First-principles data

compound; symmetry; case; method; remark; result; experimental value
CoNiSi₄; R3̄m; -2% biaxial strain in the (0001) plane; PET-OMat-S (machine-learned potential); -; "strain-induced change in total energy 7.714 meV atom⁻¹; mean in-plane stress σ∥ (positive = tensile) -4.825 GPa"; -
PtPdSe₂S₂; -; sheet, +1.5% uniaxial strain along a shortest lattice vector, other dimensions held; HSE06@PBE; -; calculated bandgap energy 2.05 eV; -
HfZrC₂O₈; I4̄m2; -; SevenNet-0 (machine-learned potential); -; "G_Hill 75.17 GPa; Young's modulus (Voigt–Reuss–Hill average) 199.1 GPa; single-crystal elastic constant C11 333.6 GPa; single-crystal elastic constant C12 33.38 GPa; single-crystal elastic constant C13 134.3 GPa; single-crystal elastic constant C33 530.5 GPa"; -
AgCu2Al; F-43m; at 6 GPa; PBEsol; -; "density of states within about 0.2 eV of the Fermi energy 0.257 states/eV per atom; avg. Fermi velocity vF 12.52 10⁵ m/s"; -
Ru₇Si₄; P6̄m2; on the lattice of Ni7Si4; WC; -; density of states within about 0.4 eV of the Fermi energy 0.852 states/eV per atom; -
Al₂NP; P3m1; -1.2% uniaxial strain along [1-100]; PET-OMAD-S (machine-learned potential); -; softest optical mode frequency at q = 0 (negative if unstable) 157.0 cm^-1; -
WMoS4; P-3m1; on the lattice of WMoSe4; vdW-DF2; doubtful: the gap is so narrow that the bands may be crossed or inverted; calculated minimum direct energy gap 0.898 eV; unstrained Mo0.5W0.5S2 (alloy, 2H, P63/mmc): smallest direct gap 1.94 eV (80 K, reflectance spectroscopy)
HfZr₃O₈; P4̄m2; -; PBE; -; calculated bandgap energy 4.13 eV; -